DFT results

Compound	Space group	Case	Functional	Remark	Result	observed
intermetallic Ca3Ag2Ga	#123	ε_biax = -1% in the (100) plane	HISS	-	density of states within about 0.2 eV of the Fermi energy 0.536 states/eV per atom; E_strained − E_unstrained 1.283 meV per atom; average in-plane stress (σxx + σyy)/2 (tensile > 0) -0.721 GPa	-
FeGe2F6	#2	-3% (001) biaxial strain, out-of-plane dimension fixed	rev-vdW-DF2	-	net magnetic moment μ 0.44 μB per atom	-
Pt5AuP (platinum gold phosphide)	#123	-	PET-OMat-S (machine-learned potential)	-	average volume per atom 15.9 A^3/atom	-
ordered Ta2Se0.25S0.75	#107	under an applied pressure of 6 GPa	BEEF-vdW	-	average volume per atom 17.0 A^3/atom	-
PbZnSe2	Pmc21	-	PBEsol	-	formation energy from the elements -0.47 eV/atom	-
LuTaSe4 (lutetium tantalum selenide)	#13	-	PBE0	-	theoretical energy gap 1.79 eV	-
intermetallic CoPt2	#139	-	PBEsol	-	formation energy from the elements -0.09 eV/atom	-
inverse Heusler Fe2CoGe	-	+1% axial strain in the [001] direction	PBEsol	-	average volume per atom 11.2 A^3/atom	-
K2ZrTaN6 (potassium zirconium tantalum nitride)	#123	P4/mmm-ordered, unlike-pair fraction 33%	r2SCAN+SOC	-	density of states within about 0.4 eV of the Fermi energy 0.990 states/eV per atom; relative energy vs. Fm-3m ordering 23.82 meV per atom	-
intermetallic Co4Pd5PtNi2	#1	P1-ordered, unlike-pair fraction 25%	HSE06	doubtful: it includes the strain energy of another functional's geometry	formation energy from the elements -0.27 eV/atom	-
Ru4Nb3C6 (ruthenium niobium carbide)	#166	-	PBEsol	-	average volume per atom 11.2 A^3/atom	-
SiC	#156	-	PBEsol+D3(BJ)	-	electron band mass 0.34 m₀	SiC (alpha, wurtzite, P63mc): electron mass = 0.6 m_e (300 K)
CO2	#136	under an applied pressure of 1 GPa	DD-r2SCANH	-	theoretical smallest valence-to-conduction band gap at the same k-point 12.33 eV	-
L12 VPd3	-	-	MEAM (force field)	-	longitudinal sound velocity vl (polycrystalline) 5.380 km/s; isotropic aggregate VS 2.463 km/s; Debye temperature from elastic constants 339.1 K	VPd3 (I4/mmm): longitudinal speed of sound = 5.137 km/s (polycrystal, ultrasonic), transverse speed of sound = 2.66 km/s (by ultrasonic measurement, on a polycrystal)
Co2Ni2Cu3	Imm2	at 8 GPa	PET-OMat-S (machine-learned potential)	-	average volume per atom 10.8 A^3/atom	-
intermetallic CrRu2Rh6	#12	+2.4% (001) biaxial strain, out-of-plane dimension fixed	HSEsol	-	density of states within about 0.2 eV of the Fermi energy 0.777 states/eV per atom; E_strained − E_unstrained 33.71 meV per atom; average in-plane stress (σxx + σyy)/2 (tensile > 0) 16.20 GPa	-
W3VS7Te	#156	antiferromagnetic order between adjacent (10-10) planes	r2SCAN+D3(BJ)	-	net magnetic moment μ 0.00 μB per atom	-
intermetallic NiCuAl4	#156	-	SCAN+rVV10	doubtful: it includes the strain energy of another functional's geometry	formation energy from the elements -0.22 eV/atom	-
VSi7C8	#156	-	r2SCAN	-	ρ_calc 3.400 g/cc; average nearest-neighbor distance 1.889 Å; lattice parameter along the a axis 3.083 Å; lattice constant c 20.39 Å; average of the 4 shortest interatomic distances from the V site 1.961 Å	-
ordered Sc4.5Al1.5N	#164	under an applied pressure of 16 GPa	revTPSS	-	theoretical energy gap 0.00 eV	-
SrZrF6 (strontium zirconium fluoride)	#148	-	GAM	-	theoretical energy gap 6.89 eV	-
NbPt3S4Se4	#187	-	LAK	-	density of states within about 0.4 eV of the Fermi energy 0.569 states/eV per atom	-
HfTi5Ga2O2 (hafnium titanium gallium oxide)	#38	-	LAK	doubtful: it includes the strain energy of another functional's geometry	formation energy from the elements -1.37 eV/atom	-
TaAsSe	P4/nmm	on the lattice of UAsSe	PBEsol+SOC	-	density of states within about 0.2 eV of the Fermi energy 0.744 states/eV per atom	-
Li4FeAs2 (lithium iron arsenide)	#71	-	LDA	-	lowest optical phonon frequency at Γ (imaginary shown as negative) 85.08 cm^-1	-
Zn4SeTe3	Cmmm	-	PET-MAD-S 1.6 (machine-learned potential)	without LO-TO splitting	highest phonon wavenumber at q = 0 (without LO–TO splitting) 176 cm^-1	-
NbSe2 (niobium selenide)	#194	ε_biax = -1% in the (0001) plane	GFN1-xTB (tight binding)	-	average volume per atom 17.1 A^3/atom	unstrained NbSe2 (P-6m2): volume = 21.56 Å³/atom (diffraction)
NaB6C	#38	ε_biax = +1% in the (001) plane	HSE06	-	theoretical smallest valence-to-conduction band gap at the same k-point 2.561 eV; hole effective mass (harmonic mean over directions) 0.430 m₀; E_strained − E_unstrained 2.242 meV per atom; average in-plane stress (σxx + σyy)/2 (tensile > 0) 4.600 GPa	-
Ti3Te4 (titanium telluride)	#176	in the unit cell of Sb3Te4	HSE06	-	density of states within about 0.4 eV of the Fermi energy 0.715 states/eV per atom	-
Cs2NpCl6 (cesium neptunium chloride)	#225	-	PBEsol	doubtful: the differences between the cells may be largely numerical noise or rounding	B0 10 GPa	-
intermetallic Mg3La3Pt2Pd	#189	ε_biax = -0.5% in the (0001) plane	MS1	-	density of states within about 0.2 eV of the Fermi energy 0.708 states/eV per atom; E_strained − E_unstrained 0.309 meV per atom; average in-plane stress (σxx + σyy)/2 (tensile > 0) -0.403 GPa	-
Lu2S2Te	#164	-	PBEsol	-	lattice parameter along the a axis 4.332 Å; lattice constant c 7.495 Å; ρ_calc 7.383 g/cc; average nearest-neighbor distance 2.729 Å	-